DFT results

orthorhombic Na4SbVAs4 in I222, #23 | PET-MAD-S 1.6 (machine-learned potential) | lowest optical phonon at the zone centre (negative if imaginary) -38.45 cm⁻¹
2H-molybdenum ditelluride, isolated sheet, thickness of 3 layers | rev-vdW-DF2 | calculated band gap 0.86 eV [experiment: MoTe2 (2H, P63/mmc): optical gap 0.96 eV (few layers, film, 3 layers, 8 K, FTIR transmittance)]
trigonal MgZnSe2(11-20) in P3m1, #156, 8.2 Å thick | PBE | electron affinity 3.57 eV
trigonal MgAl2SiO6 in P-3m1, #164, point defect Mg_Si^{0}, supercell size: 40 atoms | PBE+D3(BJ) (remark: doubtful: the moment doesn't fit the electron count, so bands are partly filled on this k-mesh) | net spin moment of the cell 1.753 μB | largest spin moment on one atom 0.160 μB
trigonal HfZrSe3Te in P3m1, #156, point defect Hf_Zr^{0}, 24-atom supercell, elemental reference states | revTPSS (remark: doubtful: it includes the strain energy of another functional's geometry) | formation energy 0.11 eV
cubic Hf4CN3 in Pm-3m, #221 | PBE (remark: doubtful: it includes the strain energy of another functional's geometry) | formation energy -1.52 eV/atom
fcc copper | RPBE (remark: doubtful) | density of states within about 0.4 eV of the Fermi level 0.284 states/eV per atom
NbMo3S8 in Pmm2 | PBE | density of states within about 0.4 eV of the Fermi level 0.237 states/eV per atom
thiospinel ZnCo2S4 | HSE06 | calculated band gap 1.81 eV
rh-indium oxide(0001), 9.8 Å thick | rev-vdW-DF2 (remark: doubtful: it includes the strain energy of another functional's geometry) | surface energy 1.31 J/m2
hexagonal Cu2Bi2Al2S3Cl8 in P63/m, #176, isolated sheet, thickness of 2 layers | PBE+D3(BJ) | cleavage energy 0.24 J/m2
Ta2O5 in Pmmn, (010) surface, 19.5 Å film | HSE06@PBE | electron affinity 3.91 eV [experiment: Ta2O5 (phase not stated): electron affinity 3.3 eV]